GeSiN2O (Cm)
functional: MACE-MPA-0 (machine-learned potential)
atomic volume: 13.1 Å³ per atom

HfSSe (Cm)
functional: PET-MAD-S 1.6+D3(BJ) (machine-learned potential)
atomic volume: 23.9 Å³ per atom

TaWSeTe3 (Pm)
functional: MACE-MPA-0 (machine-learned potential)
atomic volume: 26.5 Å³ per atom

MoTiGeSi3 (C2)
functional: PBEsol
atomic volume: 13.9 Å³ per atom

In2Zn2Se3S (P4/mmm)
functional: LDA
atomic volume: 20.2 Å³ per atom

GaVGe2 (P3m1)
functional: PBEsol
atomic volume: 19.0 Å³ per atom

InAlAsSb (Pm)
functional: PET-OMat-S+D3(BJ) (machine-learned potential)
atomic volume: 28.6 Å³ per atom

ZnHgSeTe (P3m1)
functional: SevenNet-l3i5 (machine-learned potential)
atomic volume: 30.1 Å³ per atom

In4Al2P2As3Sb (P1)
functional: r²SCAN+D4
atomic volume: 26.2 Å³ per atom

PbSnTe2 (P4/mmm)
functional: r2SCAN
atomic volume: 33.7 Å³ per atom

SnPb2Si (P3m1)
functional: LDA
atomic volume: 32.3 Å³ per atom

CoIn2Li3O6 (C2/m)
functional: PBE+U
atomic volume: 10.4 Å³ per atom

Ge2BiSbTe5 (Cm)
functional: PBEsol
atomic volume: 30.5 Å³ per atom

Mn2ZnS4 (Fd-3m)
functional: SevenNet-l3i5 (machine-learned potential)
atomic volume: 16.8 Å³ per atom

In3AlTeSe3 (P3m1)
functional: PBE+D3(BJ)
atomic volume: 29.0 Å³ per atom

NaCuSe (P4/nmm)
functional: MACE-MPA-0 (machine-learned potential)
atomic volume: 19.3 Å³ per atom
experimental value: volume 19.11 Å³/atom (diffraction)

α-cobalt metal (P63/mmc)
functional: PBEsol
atomic volume: 10.4 Å³ per atom
experimental value: volume 11.08 Å³/atom (diffraction)

MgZn3O4 (Pm)
functional: PBEsol
atomic volume: 11.8 Å³ per atom

WMoNa4O8 (F-43m)
functional: r²SCAN+rVV10
atomic volume: 13.1 Å³ per atom

Pt2CoNi5 (Immm)
functional: PBEsol
atomic volume: 11.8 Å³ per atom

molybdic anhydride (P6/mmm)
functional: MACE-MPA-0 (machine-learned potential)
atomic volume: 15.6 Å³ per atom
experimental value: MoO3 (Pnma): volume 12.69 Å³/atom (diffraction)

CaCdC2O6 (R-3)
functional: PBE+D3
atomic volume: 12.2 Å³ per atom

NbZr3HfC3N2 (Imm2)
functional: r2SCAN
atomic volume: 12.2 Å³ per atom

potassium metaniobate (Pm-3m)
functional: PBEsol
atomic volume: 12.7 Å³ per atom
experimental value: KNbO3 (P4mm): volume 12.98 Å³/atom (diffraction)